First-principles data

We ran HSE06 on tetragonal ZnCuSr2N (No. 123) and found that its formation energy is -0.2 eV atom⁻¹. When monoclinic ZnPd (No. 12) is calculated with r²SCAN+D3(BJ), the cell volume per atom is 14 Å³ per atom. Experimentally, ZnPd (P4/mmm) has a volume of 14.06 Å³/atom (diffraction). When orthorhombic MoVZr (No. 74) is calculated with PBEsol, the formation energy is -0.1 eV atom⁻¹. We ran r²SCAN-L on rhombohedral ZnFeLa2O6 (No. 148) (under 20 GPa) and found that its net magnetization is 0.2 μB per atom.